half-Heusler MnIrSb, +1.5% equibiaxial strain in (111) by DFT (PBEsol) => net moment 1.01 μB per atom [lab value: unstrained MnIrSb (C1_b half-Heusler, F-43m): saturation moment per atom 1.27 μB]
CrB-type NiB, uniaxial strain ε = +1.5% along [001] by r2SCAN+rVV10 => lowest optical phonon at the zone centre (negative if imaginary) 201.4 cm⁻¹
Nb2TaC3 [P-6m2] by DFT (PBE) (remark: doubtful: it includes the strain energy of another functional's geometry) => energy of formation -0.48 eV per atom
CuNiCo [P3m1] by DFT (PBEsol) => net moment 0.69 μB per atom
AlGaN2 [P3m1] by GLLB-SC => hole mass (harmonic mean over directions) 0.776 m_e
HfSiSe [P4/nmm], +1% equibiaxial strain in (001) by PBE+SOC => calculated band gap 0.00 eV
Al2Co [P-3m1], NSP calculation by DFT (r2SCAN) => volume 13.3 Å³ per atom
FeKSSe [Cc] by DFT (r2SCAN) (remark: not the ground state) => net moment 0.75 μB per atom
Al2CoO4 spinel, +3.6% equibiaxial strain in (001) by DFT (r2SCAN) => largest spin moment on one atom 2.462 μB, energy relative to the unstrained cell 19.46 meV/atom, mean in-plane stress, positive in tension 8.963 GPa [lab value: unstrained Al2CoO4 (spinel, Fd-3m): ordered moment 2.4 μB (powder, for Co, 1.6 K, zero-field 59Co NMR with measured hyperfine coupling)]
PdTe2 [P-3m1] by RPBE (remark: without LO-TO splitting) => top optical phonon 169 cm⁻¹
Fe3CoNi8 [P2/m], +1.5% biaxial strain in the (010) plane by DFT-LDA => density of states within about 0.4 eV of the Fermi level 0.885 states/eV per atom, spin polarisation near the Fermi level -47.88 %, largest spin moment on one atom 2.714 μB, energy relative to the unstrained cell 4.194 meV/atom, mean in-plane stress, positive in tension 4.216 GPa
Nb2Zr2HfN5 [I4mm] by DFT (PBEsol) => lattice constant a 3.159 Å, lattice constant c 22.41 Å, density 9.162 g/cm³, mean distance to the nearest neighbour 2.216 Å, shortest distance from Nb to its first shell of neighbours 2.234 Å, longest distance from Nb to its first shell of neighbours 2.266 Å
CuRu [P4/mmm] by revPBE => energy of formation 0.37 eV per atom
VHfO4 [P2_1], +3% equibiaxial strain in (010) by PET-OMat-S (machine-learned potential) => volume 11.8 Å³ per atom
PtS2, sheet by DFT (PBEsol) => ionization potential 6.34 eV
C54 TiSi2, uniaxial strain ε = +1% along [001] by MS2 => density of states within about 0.2 eV of the Fermi level 0.361 states/eV per atom